Calculated properties

InSe, 2D form | LDA | valence band maximum below the vacuum level: 6.11 eV
PtPdGeSi (#26), under uniaxial strain of +1.6% in the [001] direction | SCAN | N(E) within ~0.2 eV of E_F: 0.236 states/eV per atom
SnSiO4 (#4) | HSE06@PBE | theoretical direct gap E_g,dir: 4.810 eV
In2PAs (#115) | GFN1-xTB (tight binding) | second-order elastic constant C44: 23.29 GPa | Hill-averaged Poisson ratio: 0.360 | empirically predicted hardness H_V: 2.815 GPa | longitudinal sound velocity v_l (polycrystalline): 4.086 km/s | S-wave velocity of the polycrystalline material: 1.910 km/s | Debye characteristic temperature from elastic data: 212.7 K
Cu2GaBTe4 (#82) | PET-OMAD-S (machine-learned potential) | lowest ω_opt(Γ) (< 0 if imaginary): 57.15 1/cm
RhPt (#166) | PBE (remark: without LO-TO splitting) | highest optical phonon frequency at Γ: 219 1/cm
MoSSe, 2D form, under an in-plane biaxial strain of +2% | PBE | mean nearest-neighbor separation: 2.474 Å | vertical height h between the lowest and highest atoms: 3.191 Å | minimum first-shell coordination distance d_min of S: 2.437 Å | d_max from S to its first coordination shell: 2.437 Å
InAlSn4O2 (#187) | SevenNet-0 (machine-learned potential) | polycrystalline shear modulus in the Voigt-Reuss-Hill approximation: 4.93 GPa | Young's modulus (Voigt–Reuss–Hill average): 14.08 GPa | second-order elastic constant C11: 51.05 GPa | second-order elastic constant C12: 35.36 GPa | second-order elastic constant C13: 23.64 GPa | second-order elastic constant C33: 35.61 GPa
InGaN2 (P3m1), +3% biaxial strain in the (11-20) plane | r²SCAN (remark: doubtful: the gap is so narrow that the bands may be inverted) | conduction-band effective mass: 0.06 m_e
FeB-type TiSi (#62), under biaxial strain of -2.25% in the (001) plane | LDA | N(E) within ~0.2 eV of E_F: 0.325 states/eV per atom
InAlN2 (#33), under uniaxial strain of -1% in the [010] direction | r²SCAN | conduction-band effective mass: 0.22 m_e
Ga6AlAs7 (#160), under uniaxial strain of +3% in the [1-100] direction | PET-OMAD-S (machine-learned potential) | strain energy per atom: 6.218 meV/atom | axial stress under uniaxial loading (tensile positive): 2.906 GPa
CuBiS2 (#156) | SevenNet-l3i5 (machine-learned potential) | V/N: 24.1 Å3/atom; vs measured: CuBiS2 (Pnma): volume 21.81 Å³/atom (diffraction)
In6PAs5 (#156), under biaxial strain of +2.4% in the (0001) plane | r²SCAN | V/N: 29.0 Å3/atom
W2N (#141) | PBEsol | ρ_calc: 17.74 g/cm³ | mean nearest-neighbor separation: 2.098 Å | unit cell dimension a: 4.254 Å | lattice parameter c: 7.896 Å | ⟨d_NN⟩ (W site, 3-fold coordination): 2.120 Å; vs measured: W2N (cubic, Fm-3m): density 17.8 g/cm³ (298 K)
KNbO3 (#99), biaxially strained by -2.4% in the (001) plane, cell otherwise fixed | GW (G0W0@LDA) | theoretical energy band gap: 3.16 eV
SnReTe4 (P-6m2) | r2SCAN+rVV10 | N(E) within ~0.2 eV of E_F: 0.624 states/eV per atom
D023 ZrAl3 | r²SCAN | N(E) within ~0.2 eV of E_F: 0.250 states/eV per atom | temperature of fusion (T_fus): 1898 K; vs measured: melting point 1853 K
GeSi3C3Sn (#156) | LAK | N(E) within ~0.4 eV of E_F: 0.114 states/eV per atom
TiVO4 (#7) | PBE (remark: doubtful: it includes the strain energy of another functional's geometry) | formation energy from the elements: -2.61 eV per atom
CoFePt3Ni3 (P-4m2) | PBEsol | magnetic moment per atom: 1.04 μB per atom
SrAl2 (Fd-3m), on the lattice of BaAl2 | PBEsol | N(E) within ~0.2 eV of E_F: 0.527 states/eV per atom | polycrystalline shear modulus in the Voigt-Reuss-Hill approximation: 33.47 GPa | Young's modulus (Voigt–Reuss–Hill average): 77.56 GPa | second-order elastic constant C11: 79.67 GPa | second-order elastic constant C12: 16.98 GPa | second-order elastic constant C44: 34.97 GPa
zinc-blende TiC (F-43m) | WC | theoretical energy band gap: 0.37 eV
HfZrN2 (#160) | PET-MAD-S 1.6 (machine-learned potential) | polycrystalline shear modulus in the Voigt-Reuss-Hill approximation: 62.83 GPa | Young's modulus (Voigt–Reuss–Hill average): 169.2 GPa | second-order elastic constant C11: 274.4 GPa | second-order elastic constant C12: 144.5 GPa | second-order elastic constant C13: 133.6 GPa | second-order elastic constant C33: 276.3 GPa
SrAuSi3 (I4mm) | PBE | N(E) within ~0.2 eV of E_F: 0.255 states/eV per atom
NbReB (Fmmm), +1.5% uniaxial strain along [001] | SevenNet-l3i5 (machine-learned potential) | strain energy per atom: 2.275 meV/atom | axial stress under uniaxial loading (tensile positive): 3.839 GPa
Ta4Mo2RuCo (#166), under biaxial strain of +2% in the (0001) plane | PBEsol | V/N: 15.9 Å3/atom
CuGaSSe (Cc), at 4 GPa | PBEsol | conduction-band effective mass: 0.10 m_e
CdZn3S4 (#156), under biaxial strain of +1.5% in the (10-10) plane | PET-MAD-S 1.6+D3(BJ) (machine-learned potential) | V/N: 21.0 Å3/atom
MgGeO3 (R32) | PBEsol (remark: without LO-TO splitting) | highest optical phonon frequency at Γ: 705 1/cm; vs measured: MgGeO3 (R-3): highest zone-centre phonon 719 cm⁻¹ (powder, 293 K, Raman spectroscopy)
NaLiTa2O6 (R32) | HSE06@PBE | theoretical energy band gap: 4.88 eV
CsKPdF6 (#216) | PBEsol | theoretical energy band gap: 2.28 eV